First-principles data

With r2SCAN+rVV10, we obtain for AsSb2Se4 [R-3m] (on the lattice of AsSb2Te4) an average nearest-neighbor distance ⟨d_NN⟩ of 2.850 Å and a mean distance between the Se site and its first-shell neighbors of 2.924 Å. Calculations on TiCo₂CuAlGa [Pmm2] (ordering with Pmm2 symmetry, 0% of pairs unlike) with PET-OMat-S (machine-learned potential) yield a total energy with respect to the Pmm2 configuration with 50% unlike-atom pairs of -2.278 meV atom⁻¹. With PET-OMAD-S (machine-learned potential), we obtain for V₂CrRuN₄ [P3m1] (-2.4% [1-100] uniaxial strain) a strain-induced change in total energy of 6.794 meV atom⁻¹ and a tension-positive uniaxial stress of -11.10 GPa. With PET-MAD-S 1.6+D3(BJ) (machine-learned potential), we obtain for C₃H₁₂GaN [R3m] (at a pressure of 8 GPa) an atomic volume of 6.8 Å³/atom. In experiments on C3H12GaN (R3m) at ambient pressure, the volume is 9.78 Å³/atom (150 K, diffraction). With r2SCAN+D3(BJ)-ATM, we obtain for C₄H₄O₂ [P2₁] an E_f of -0.32 eV/atom. With r2SCAN, we obtain for ordered Zr₀.₈Ti₀.₂In [P4/mmm] a density of states within about 0.2 eV of the Fermi energy of 0.645 states/eV per atom. With LAK, we obtain for AgMgPS₂O₂ [C2] an E_f of -1.54 eV/atom. Calculations on ordered NbW₀.₈Mo₀.₂ [P4/mmm] with r2SCAN+rVV10 yield an atomic volume of 16.7 Å³/atom.